Computed values

crystal & experiment & functional & Voigt–Reuss–Hill shear modulus [GPa] & Hill Young's modulus E_H [GPa] & elastic modulus C11 [GPa] & elastic modulus C12 [GPa] & elastic modulus C44 [GPa] & Hill-averaged Poisson ratio \\
\hline
c-silicon & shear modulus 67 GPa (polycrystal, 298 K), Young's modulus 160 GPa (roughly), C11 165.7 GPa (cubic, single crystal), C12 64 GPa (single crystal, 300 K), C44 80 GPa (cubic, single crystal, 298 K, adiabatic), Poisson's ratio 0.28 (cubic) & PET-MAD-S 1.6 (machine-learned potential) & 56.01 & 138.2 & 141.3 & 59.35 & 69.03 & 0.234 \\